Simulation summary

Within HISS+SOC, ScHfGa4 [F-43m] (on the lattice of ScHfAl4) is found to have a density of states within about 0.2 eV of the Fermi energy of 0.277 states/eV per atom.
tetragonal Ti₂Co [I4/mmm] (ε_[110] = -1.2%, uniaxial) was studied in HSE06, where its calculated bandgap equals 0.00 eV. As measured, unstrained Ti2Co (Fd-3m) has a band gap of 0 eV (a metal, no gap).
Within LDA, triclinic C₆H₆N₂O₂Te [P-1] (under 2 GPa) (remark: doubtful) is found to have a directionally averaged hole effective mass (harmonic mean) of 1.830 m0.
Within WC, tetragonal Ca₂ReO₄ [I4/mmm] is found to have a calculated bandgap of 0.00 eV.
IrGa2 [Fm-3m] was studied in OFR2, where its volume equals 16.7 A^3/atom. Measurements on IrGa2 (Cmcm) find a volume of 15.32 Å³/atom (diffraction).
monoclinic K₄AuCuAsP [Cm] (under 1 GPa) was studied in HSE12, where its calculated minimum direct band gap equals 2.048 eV.
Within HSE06+D3, C14H24Si2 [C2/m] is found to have a calculated bandgap of 5.74 eV.
Within LDA (VWN), trigonal Ba₃FeSn₂O₉ [P-3m1] is found to have a density of states within about 0.4 eV of the Fermi energy of 0.185 states/eV per atom, an electron spin polarization in an energy window around EF of 3.94 % and a maximum local spin moment of 3.112 μB.